{"compound": "intermetallic LaAg2Ga", "space_group": "Amm2", "method": "DFT-r2SCAN", "average volume per atom [A^3/atom]": 21.9}
{"compound": "La2Pt2SbP", "space_group": "P3m1", "method": "DFT-r2SCAN", "average volume per atom [A^3/atom]": 23.5}
{"compound": "intermetallic YMg3Au4", "space_group": "P4/mmm", "method": "DFT-r2SCAN", "average volume per atom [A^3/atom]": 19.1}
{"compound": "rubidium silver thorium chloride RbAgThCl6", "space_group": "P-31c", "method": "r²SCAN+rVV10", "average volume per atom [A^3/atom]": 33.4}
{"compound": "lithium gadolinium antimonide Li3GdSb2", "space_group": "P-3m1", "method": "DFT-r2SCAN", "average volume per atom [A^3/atom]": 21.6}
{"compound": "Y3Rh9GeB2", "space_group": "P-3m1", "method": "DFT-r2SCAN", "average volume per atom [A^3/atom]": 15.8}
{"compound": "francium potassium chromium hydride Fr2KCrH6", "space_group": "Fm-3m", "method": "DFT-r2SCAN", "average volume per atom [A^3/atom]": 18.5}
{"compound": "NaCaMn2(HPO4)2(PO4)", "space_group": "C2/c", "method": "r²SCAN+U", "average volume per atom [A^3/atom]": 11.3, "observed": "volume 11.26 Å³/atom (diffraction)"}
{"compound": "KBaInF6", "space_group": "P-31c", "method": "DFT-r2SCAN", "average volume per atom [A^3/atom]": 18.0}
{"compound": "molybdenum aluminum silicide Mo3Al2Si4", "space_group": "C2", "method": "DFT-r2SCAN", "average volume per atom [A^3/atom]": 13.9}
{"compound": "CoGeO3", "space_group": "C2/c", "method": "r²SCAN+U", "average volume per atom [A^3/atom]": 11.1, "observed": "volume 11.11 Å³/atom (diffraction)"}
{"compound": "intermetallic Au3GaBi2", "space_group": "Imm2", "method": "DFT-r2SCAN", "average volume per atom [A^3/atom]": 22.3}
{"compound": "intermetallic SrZrIr2Al", "space_group": "I-4m2", "method": "DFT-r2SCAN", "average volume per atom [A^3/atom]": 21.0}
{"compound": "intermetallic NbFeRuPt", "space_group": "Pmmm", "method": "DFT-r2SCAN", "average volume per atom [A^3/atom]": 14.6}
{"compound": "C30H38N4O6S2", "space_group": "P-1", "method": "r²SCAN+rVV10", "average volume per atom [A^3/atom]": 9.0}
{"compound": "intermetallic Ta2V2Mo3", "space_group": "C2/m", "method": "DFT-r2SCAN", "average volume per atom [A^3/atom]": 15.6}
{"compound": "intermetallic TmMn12", "space_group": "I-4m2", "method": "DFT-r2SCAN", "average volume per atom [A^3/atom]": 15.7}
{"compound": "intermetallic LaIrIn2", "space_group": "Cmcm", "method": "DFT-r2SCAN", "average volume per atom [A^3/atom]": 23.4}
{"compound": "intermetallic Ta6NbW5", "space_group": "Immm", "method": "DFT-r2SCAN", "average volume per atom [A^3/atom]": 17.0}
{"compound": "lanthanum aluminum telluride La6AlTe5", "space_group": "C2/m", "method": "r²SCAN+rVV10", "average volume per atom [A^3/atom]": 33.9}
{"compound": "vanadium chromium carbide VCrC2", "space_group": "R-3m", "method": "DFT-r2SCAN", "average volume per atom [A^3/atom]": 8.9}
{"compound": "lutetium uranium oxide LuUO4", "space_group": "R-3m", "method": "r²SCAN+U", "average volume per atom [A^3/atom]": 12.5}
{"compound": "intermetallic Ca5Au6Zn", "space_group": "Immm", "method": "DFT-r2SCAN", "average volume per atom [A^3/atom]": 22.1}
{"compound": "intermetallic CaAu2ZnGa", "space_group": "I-4m2", "method": "DFT-r2SCAN", "average volume per atom [A^3/atom]": 20.2}